DFT results

Sb$_4$Se$_3$SI$_4$ (space group Pm)
functional: PBE+D3(BJ)
electron band mass: 0.32 mₑ

Fe$_5$Co$_4$Ni (space group Cmmm), Mn$_{\mathrm{Fe}}$ (next to 4 Co and 4 Ni), doped with 10% manganese
functional: DFT-PBEsol
remark: doubtful
density of states N(E) averaged over approximately E$_F$ ± 0.4 eV: 0.886 states/eV per atom

AlB2-type NbB2 (space group P6/mmm), Ti substituting for Nb, 1 in 8
functional: DFT (LDA)
density of states N(E) averaged over approximately E$_F$ ± 0.4 eV: 0.324 states/eV per atom

In$_2$GaSe$_2$S (space group Cm), isolated sheet, 2-layer
functional: PBE+D3(BJ)
remark: doubtful
electron affinity: 4.37 eV

C49 zirconium disilicide
functional: DFT-PBE
heat of formation: -0.66 eV atom⁻¹
experiment: formation enthalpy = -151 kJ/mol (C49, 298 K)

GaAlP2 (space group P3m1), (11-20) surface, 7.8 Å film
functional: revPBE+D3
electron affinity: 3.68 eV

Ti$_2$CuAl (space group Pmmm), neutral N$_{\mathrm{i}}$, 32-atom supercell
functional: DFT-PBE
density of states N(E) averaged over approximately E$_F$ ± 0.4 eV: 0.911 states/eV per atom

WGeSi (space group I4mm)
functional: DFT-PBE
density of states N(E) averaged over approximately E$_F$ ± 0.2 eV: 0.157 states/eV per atom
mean Fermi speed: 4.972 10⁵ m/s

MgYGa (space group P-62m), (10-10) surface, 12.3 Å thick
functional: DFT-r2SCAN
density of states N(E) averaged over approximately E$_F$ ± 0.2 eV: 0.624 states/eV per atom

rutile-type zinc difluoride, (110) surface, 13.3 Å thick
functional: DFT-PBEsol
specific surface energy: 0.46 J/m^2

Li$_2$SbNbO$_6$ (space group R-3), (11-20) surface, 7.8 Å thick
functional: DFT-PBE
mean nearest-neighbour distance: 1.926 Å
film thickness (nucleus to nucleus): 7.109 Å
shortest interatomic contact: 1.771 Å

PbSiS3 (space group R3c)
functional: PET-MAD-S 1.6 (machine-learned potential)
second-order elastic constant C$_{44}$: 5.90 GPa

Na$_2$Ag$_2$SeTe (space group P4mm), As$_{\mathrm{Se}}$, 1-in-4 replacement
functional: DFT-r2SCAN
lattice constant a: 4.365 Å
unit-cell parameter c: 7.425 Å
avg. dopant–NN distance (9 neighbors): 2.927 Å
lattice volume change on a per-atom basis: -0.078 %

Tl$_2$SbBi (space group P4/mmm), S$_{\mathrm{Bi}}$, 1-in-8 replacement
functional: DFT-PBEsol
lattice constant a: 4.659 Å
unit-cell parameter c: 5.296 Å
avg. dopant–NN distance (12 neighbors): 3.357 Å
lattice volume change on a per-atom basis: -1.697 %

PtPdSi$_2$ (space group Pmn2$_1$)
functional: DFT-PBEsol
density of states N(E) averaged over approximately E$_F$ ± 0.2 eV: 0.231 states/eV per atom
G$_H$: 75.61 GPa
VRH-averaged elastic modulus E: 199.6 GPa

Ta$_3$Nb$_3$V$_2$N$_8$ (space group P3m1)
functional: DFT-PBEsol
lattice constant a: 2.889 Å
unit-cell parameter c: 22.44 Å

chalcopyrite NaPN$_2$
functional: DFT-PBEsol
lattice constant a: 4.966 Å
unit-cell parameter c: 7.011 Å
experiment: a = 4.972, c = 6.976 Å (diffraction)

YFe$_2$Si$_2$ (space group I4/mmm)
functional: DFT-PBEsol
lattice constant a: 3.917 Å
unit-cell parameter c: 9.440 Å
experiment: a = 3.923, c = 9.951 Å (powder X-ray diffraction)

ordered NiGe$_{0.5}$Si$_{0.5}$ (space group Pmn2$_1$), (100) surface, 10.2 Å thick
functional: revPBE
computed energy gap: 0.00 eV

H$_4$FeMnO$_4$ (space group P2/m), isolated sheet, 1-layer
functional: PW91
remark: not the ground state
magnetic moment per atom: 0.90 μB/atom

In$_2$Ga$_2$Se$_3$Te (space group P1), neutral In$_{\mathrm{Ga}}$ (next to 1 Ga and 3 Se), biaxially strained by +1% in the (100) plane (ordered-cell indices), supercell of 32 atoms, chemical potentials of the pure elements
functional: r²SCAN+rVV10
ΔE$_f$: -0.17 eV

Y2ScInN4 (space group R-3m), (11-20) surface, 6.7 Å film
functional: HSEsol
electron affinity: 2.11 eV

LaMnAs (space group P4/nmm), (100) surface, 8.0 Å thick
functional: r²SCAN+rVV10
remark: doubtful: it includes the strain energy of another functional's geometry
specific surface energy: 1.05 J/m^2

ThAl$_2$ (space group Fd-3m), Ge$_{\mathrm{Al}}$, 1-in-16 replacement
functional: r²SCAN+rVV10
density of states N(E) averaged over approximately E$_F$ ± 0.4 eV: 0.720 states/eV per atom

Ca$_3$VCAs$_2$ (space group P-6m2)
functional: DFT-PBE
density of states N(E) averaged over approximately E$_F$ ± 0.4 eV: 0.588 states/eV per atom
spin polarisation in the vicinity of the Fermi level: 24.00 %
max. atomic spin moment m$_s$: 2.457 μB

In2Ga3PAs4 (space group R3m), (11-20) surface, 4.1 Å film
functional: DFT-r2SCAN
E$_{vac}$ − E$_{VBM}$: 5.49 eV

cubic indium(III) nitride
functional: DFT-PBE
lattice constant a: 5.052 Å
calculated density: 6.638 g/cc
mean nearest-neighbour distance: 2.187 Å
mean bond length at the N site for 4-fold coordination: 2.187 Å
experiment: a = 4.98 Å (cubic, 300 K), density = 6.97 g/cm³ (cubic, X-ray)

Nb$_3$O$_8$ (space group Cmmm)
functional: DFT-PBE
remark: doubtful
density of states N(E) averaged over approximately E$_F$ ± 0.4 eV: 0.409 states/eV per atom

ordered W$_{0.25}$Mo$_{0.75}$ (space group C2/m), (100) surface, 13.3 Å thick
functional: rev-vdW-DF2
WF: 4.96 eV

Sn5Ge5H4, sheet, with F for the outermost H
functional: DFT-PBE
mean nearest-neighbour distance: 2.212 Å
vertical height h between the lowest and highest atoms: 11.72 Å
nearest-neighbour separation between a substitutional atom and the host film: 1.775 Å

Ge$_2$Si$_5$ (space group Cm), neutral Ge$_{\mathrm{Si}}$ (site 2 of 10), supercell size: 42 atoms, chemical potential limit: Ge-rich
functional: RPBE
remark: doubtful: it includes the strain energy of another functional's geometry
ΔE$_f$: 0.12 eV

LuNi2B2C (space group I4/mmm), (100) surface, 3.5 Å film
functional: DFT-PBE
density of states N(E) averaged over approximately E$_F$ ± 0.2 eV: 0.536 states/eV per atom